DFT results

Compound & Space group & System & Functional & Remark & Result & experiment \\
\hline
Sc5N4P & R-3m & neutral Sc vacancy (site 2 of 3), 30-atom cell & GGA-PBE & - & N(E) within ~0.4 eV of EF 0.099 states/eV per atom & - \\
NbMo2 & P-3m1 & Ta substituting for Nb, 16.7% Ta & GGA-PBEsol & - & N(E) within ~0.4 eV of EF 0.562 states/eV per atom & - \\
PdPtTe2 & R3m & Bi atom occupying a Te lattice site (BiTe) (next to 3 Pd), 1 in 14 & PBE+D3(BJ) & - & N(E) within ~0.4 eV of EF 0.471 states/eV per atom & - \\
Sr3CuFe2O6 & P4/mmm & neutral O self-interstitial (O_i), 48-atom cell & revPBE & - & N(E) within ~0.4 eV of EF 0.345 states/eV per atom; spin polarisation near the Fermi level -64.47 %; max. atomic spin moment ms 3.434 μ_B & - \\
ilmenite-type CoTiO3 & - & - & GGA-PBE & doubtful & N(E) within ~0.4 eV of EF 0.458 states/eV per atom & - \\
Ba2ZrNbO6 & Fm-3m & neutral missing Ba atom (VBa), 30-atom cell & GGA-PBE & - & N(E) within ~0.4 eV of EF 0.136 states/eV per atom & - \\
NiCu2Li & P4/mmm & - & DFT-LDA & - & N(E) within ~0.4 eV of EF 0.447 states/eV per atom & - \\
Li5TlIn & R3m & Sn atom occupying a Tl lattice site (SnTl), 1 in 4 & DFT-LDA & - & N(E) within ~0.4 eV of EF 0.305 states/eV per atom & - \\
TaMoS4 & P-6m2 & - & DFT-LDA & doubtful & N(E) within ~0.4 eV of EF 0.337 states/eV per atom & - \\
ordered W0.5Mo0.5Te2 & P2_1/m & neutral O interstitial defect (O_i), 24-atom cell & GGA-PBEsol & - & N(E) within ~0.4 eV of EF 0.414 states/eV per atom & - \\
WMoSi2C4 & P3m1 & - & r2SCAN meta-GGA & - & N(E) within ~0.4 eV of EF 0.403 states/eV per atom & - \\
Cu3Se2 & Cmm2 & I substituting for Se (8-fold site), 1 in 12 & GGA-PBEsol & - & N(E) within ~0.4 eV of EF 0.448 states/eV per atom & - \\
Nb2MoSi6 & C222 & - & WC & - & N(E) within ~0.4 eV of EF 0.319 states/eV per atom & - \\
TiSi & Cmmm & Hf substituting for Ti, 1 in 16 & DFT-LDA & - & N(E) within ~0.4 eV of EF 0.590 states/eV per atom & - \\
TaSnS2Se2 & Pm & Sb atom occupying a Se lattice site (SbSe) (next to 2 Sn and 1 Ta), 1 in 8 & r²SCAN+D3(BJ) & - & N(E) within ~0.4 eV of EF 0.249 states/eV per atom & - \\
MgAl2 & Cmmm & neutral missing Al atom (VAl) (site 3 of 3), 36-atom cell & GGA-PBEsol & - & N(E) within ~0.4 eV of EF 0.419 states/eV per atom & - \\
La2Mg17 & R-3m & Lu atom occupying a La lattice site (LuLa), 1 in 4 & rev-vdW-DF2 & - & N(E) within ~0.4 eV of EF 0.397 states/eV per atom & - \\
Ta2VN3 & P-6 & Hf atom occupying a Ta lattice site (Hf_Ta) (6-fold site), 8.33% Hf & AM05 & - & N(E) within ~0.4 eV of EF 0.199 states/eV per atom & - \\
Hf5ZrTiN7 & Cm & - & GGA-PBE & - & N(E) within ~0.4 eV of EF 0.333 states/eV per atom & - \\
MgB2 & Cmmm & - & GGA-PBE & - & N(E) within ~0.4 eV of EF 0.227 states/eV per atom; unscreened plasma energy averaged over polarisation directions 7.010 eV; bulk resistivity × MFP, directional mean 9.176 10⁻¹⁶ Ω m² & MgB2 (P6/mmm): plasma energy = 6.3 eV (in the basal plane, 295 K, ellipsometry and reflectivity) \\
delta-Ni2Al3 & P-3m1 & - & GGA-PBE & - & N(E) within ~0.4 eV of EF 0.292 states/eV per atom & - \\
R8 Ge & - & - & r²SCAN+SOC & - & N(E) within ~0.4 eV of EF 0.092 states/eV per atom & - \\
Sr2TiNbO6 & P4/mmm & Mn atom occupying a Ti lattice site (MnTi), 1 in 4 & GGA-PBEsol & doubtful: the cell isn't fully relaxed & N(E) within ~0.4 eV of EF 0.244 states/eV per atom; spin polarisation near the Fermi level 11.95 %; net magnetic moment of the simulation cell (spin only) 2.999 μ_B; max. atomic spin moment ms 3.094 μ_B & - \\
CoNi3Si2 & Pmc2_1 & - & DFT-LDA & - & N(E) within ~0.4 eV of EF 0.516 states/eV per atom & - \\
Pt3NiSi4 & P2_1/m & Cu atom occupying a Si lattice site (CuSi) (next to 1 Ni, 5 Pt and 2 Si), 12.5% Cu & r2SCAN meta-GGA & - & N(E) within ~0.4 eV of EF 0.252 states/eV per atom & - \\
W3AlC2 & P6_3/mmc & In atom occupying an Al lattice site (InAl), 25% In & GGA-PBEsol & - & N(E) within ~0.4 eV of EF 0.611 states/eV per atom & - \\
TaSiAs & P4/nmm & - & GGA-PBEsol & - & N(E) within ~0.4 eV of EF 0.244 states/eV per atom & - \\
ReMoO6 & P4mm & - & GGA-PBE & - & N(E) within ~0.4 eV of EF 0.175 states/eV per atom & - \\
γ-TiAl & - & Nb atom occupying a Ti lattice site (NbTi), 1 in 16 & optB88-vdW & - & N(E) within ~0.4 eV of EF 0.818 states/eV per atom & - \\
VMoN2 & P-3m1 & - & r2SCAN meta-GGA & - & N(E) within ~0.4 eV of EF 0.457 states/eV per atom & - \\
Ti2MoNi & Fm-3m & neutral Ti-on-Ni antisite (TiNi), 32-atom cell & GGA-PBEsol & - & N(E) within ~0.4 eV of EF 0.763 states/eV per atom & - \\
Pt2NiPdSi4 & Pm & - & SCAN & - & N(E) within ~0.4 eV of EF 0.256 states/eV per atom & - \\